formula  space group  system  theory  remark  volume [Å^3/atom]  measured
triclinic NiTa2O6  P-1  +2% biaxial strain parallel to (001)  PET-OMat-S (machine-learned potential)  -  13.3  unstrained NiTa2O6 (P42/mnm): volume = 11.33 Å³/atom (diffraction)
monoclinic Li2PbGeS4  C2/m  -  PBE  -  20.9  -
CoNiAl  Cm  -2% biaxial strain in the (001) plane  PET-OMat-S (machine-learned potential)  -  11.3  -
orthorhombic PdAuSn8  C222  -0.75% biaxial strain parallel to (001)  MACE-MPA-0 (machine-learned potential)  -  25.2  -
monoclinic AgCuAl  C2/m  -1.5% biaxial strain parallel to (001)  EAM (force field)  doubtful: it relaxed to a cell whose proportions differ from the given one's by over 8%  15.2  -
Mo  Im-3m  -  PBEsol  -  15.3  volume = 15.58 Å³/atom (diffraction)
Sr2TiMoO6  I4/m  -3% uniaxial strain along [100]  CHGNet 0.3.0 (machine-learned potential)  -  12.7  -
monoclinic ordered Hf0.5Zr0.5O2  Pc  at 10 GPa  PBEsol  -  10.8  -
hexagonal TiO2  P6222  -  revPBE  -  20.1  TiO2 (P42/mnm): volume = 10.41 Å³/atom (diffraction)
cubic GeTiO3  -  -  PBE  -  11.7  -
hexagonal MoHf2C3  P63mc  -  PBEsol  -  14.3  -
trigonal HfW2MoN4  P3m1  -  PBE  -  10.6  -